DFT results

wurtzite GaSb; GGA-PBEsol; mean atomic volume 28.5 Å3/atom
BiP6 (space group P-1); rev-vdW-DF2; mean atomic volume 20.3 Å3/atom
indium bismuth scandium telluride (InBiSc₂Te₆) (space group Pm, no. 6); LDA; mean atomic volume 29.9 Å3/atom
wurtzite InN; MACE-MPA-0+D3(BJ) (machine-learned potential); mean atomic volume 15.8 Å3/atom [lab value: volume 15.39 Å³/atom (diffraction)]
barium cobalt nickel arsenide (BaCoNiAs₂) (space group I4̄m2, no. 119); GGA-PBE; mean atomic volume 20.2 Å3/atom
ordered Mg₀.₅Cd₀.₅Te (space group P3m1, no. 156); r²SCAN; mean atomic volume 34.6 Å3/atom
calcium zirconium oxide (CaZrO₃) (space group Imma, no. 74); PBE+U; mean atomic volume 13.4 Å3/atom [lab value: CaZrO3 (Pm-3m): volume 12.99 Å³/atom (diffraction)]
TiVGeSi3 (space group C2); PET-OMAD-S (machine-learned potential); mean atomic volume 13.5 Å3/atom
GeBi2Te4 (space group I-4m2); GGA-PBEsol; mean atomic volume 32.4 Å3/atom [lab value: GeBi2Te4 (R-3m): volume 29.61 Å³/atom (diffraction)]
LaYAl6 (space group P-6m2); SevenNet-l3i5 (machine-learned potential); mean atomic volume 21.0 Å3/atom
ordered Sc₂Al₀.₅Ga₀.₅YN₄ (space group Fmmm, no. 69); PET-OMAD-S (machine-learned potential); mean atomic volume 11.4 Å3/atom
La₄Sn₂Pb intermetallic (space group I4̄2d, no. 122); WC; mean atomic volume 33.0 Å3/atom